monoclinic ZrO2 (P21/c, monoclinic), -1% biaxial strain in the (001) plane by PET-OMat-S (machine-learned potential) => average volume per atom 11.9 Å³ per atom [measured: unstrained ZrO2 (P21/c): volume = 11.70 Å³/atom (diffraction)]
orthorhombic OsB2 (Pmmn, orthorhombic), at 12 GPa by DFT (LDA) => density of states within about 0.2 eV of the Fermi energy 0.204 states/eV per atom
CdZnSn2O6 (R3) by DFT-PBE => average volume per atom 12.9 Å³ per atom
In4P2AsSb (C2, monoclinic) by PET-OMat-S (machine-learned potential) => G_VRH 24.72 GPa, polycrystalline Young's modulus (Hill) 63.34 GPa, max. Γ phonon freq. (computed cell) 293.1 cm^-1, total-energy difference E − E(ordered Pmm2) 0.060 meV/atom, ν_VRH 0.281, calculated Vickers hardness (empirical relation) 3.733 GPa